Task: estimate the r²SCAN result for CaCo2SiSb (I4mm, no. 107) (remark: without LO-TO splitting).
Answer: top zone-centre optical mode 388 cm-1

Q: What does PBEsol give for Zr2NiAl (Pmm2, no. 25) (remark: without LO-TO splitting)?
A: The top zone-centre optical mode is 348 cm-1.

Task: estimate the r²SCAN+SOC result for Rb2NaInCl4 (P2/m, no. 10).
Answer: cell volume per atom 31.7 Å³/atom

Q: What does MACE-MPA-0 (machine-learned potential) give for La4O4BrClI2 (I4mm, no. 107)?
A: The ΔH_f is -3.12 eV atom⁻¹.

Q: What does PET-OMAD-S+D3(BJ) (machine-learned potential) give for ordered CdSe0.6Te0.4 (Imm2, no. 44) (biaxially strained by +0.8% in the (010) plane)?
A: The lowest zone-center optical phonon frequency (negative if imaginary) is 26.53 cm-1.

Q: What does r²SCAN give for FeAs2 (Pnnm, no. 58) (pressure: 4 GPa) (remark: without LO-TO splitting)?
A: The top zone-centre optical mode is 354 cm-1.

Task: estimate the r²SCAN result for SrRu2O6 (P-31m, no. 162) (under biaxial strain of -4.5% in the (0001) plane, other dimensions fixed) (remark: without LO-TO splitting).
Answer: top zone-centre optical mode 685 cm-1
When unstrained SrRu2O6 (layered hexagonal, Ru honeycomb, P-31m) is measured, the highest zone-centre phonon is 632.5 cm⁻¹ (powder, 300 K, polarized Raman).

Q: What does LDA give for NiSiO3 (R3c, no. 161) (remark: doubtful: it includes the strain energy of another functional's geometry)?
A: The ΔH_f is -2.10 eV atom⁻¹.